compound & symmetry & system & functional & remark & result & expt. \\
\hline
H8Co3P2O12 & P21/c, #14 & - & DFT (PBEsol) & without LO-TO splitting & maximum zone-center phonon frequency (no LO-TO splitting) 3158 cm^-1 & - \\
Fe2PtCoNi4 & P4/mmm, #123 & - & DFT-LDA & - & M_orb for the most magnetic atomic species 0.080 μ_B; VRH Poisson's ratio 0.300; polycrystalline longitudinal sound velocity 5.964 km/s; transverse acoustic velocity v_T in polycrystalline form 3.187 km/s; elastic-constant Debye temperature T_D 477.8 K & - \\
ScSiO & R-3m & - & HSE06 hybrid DFT & - & second-order elastic constant C13 73.74 GPa; second-order elastic constant C33 195.5 GPa; second-order elastic constant C44 86.30 GPa; VRH Poisson's ratio 0.252; polycrystalline longitudinal sound velocity 8.120 km/s; transverse acoustic velocity v_T in polycrystalline form 4.678 km/s & - \\
PbAs & C2/m, #12 & -1.5% [001] uniaxial strain & r2SCAN+rVV10 & - & maximum first-shell As–neighbour separation r_max 2.428 Å; mean transverse strain ε_trans 0.370 % & - \\
LiLuCl4 & I41/a & -1.2% biaxial strain in the (100) plane & DFT (PBEsol) & - & atomic volume 20.8 Å³ per atom & - \\
Ti4TaCrGe4 & P3m1, #156 & - & DFT (PBEsol) & - & electronic density of states near the Fermi level (within about 0.2 eV) 0.731 states/eV per atom; spin polarization near E_F -4.67 %; largest local magnetic moment (spin contribution) 1.817 μ_B & - \\
AlBN2 & R3m, #160 & - & QSGW & - & calculated minimum direct band gap 6.398 eV & - \\
TaTi2S2Se4 & Cm & - & r2SCAN+D3(BJ) & - & atomic volume 21.1 Å³ per atom & - \\
L12 TiPt3 & Pm-3m & -1% uniaxial strain along [001] & r2SCAN meta-GGA & - & atomic volume 15.0 Å³ per atom & unstrained TiPt3 (Pm-3m): volume 14.80 Å³/atom (diffraction) \\
CrCo7 & P4/mmm, #123 & ε_biax = +3% in the (001) plane & MACE-MPA-0 (machine-learned potential) & - & atomic volume 11.2 Å³ per atom & - \\
Sr2HfMoO6 & Fm-3m, #225 & lattice fixed to that of Ba2HfMoO6 & DFT-LDA & - & electronic density of states near the Fermi level (within about 0.2 eV) 0.417 states/eV per atom; largest local magnetic moment (spin contribution) 0.001 μ_B & - \\
HgAlGaSe2Te2 & C2, #5 & - & HSE06 hybrid DFT & - & CBM effective mass 0.17 m_0 & - \\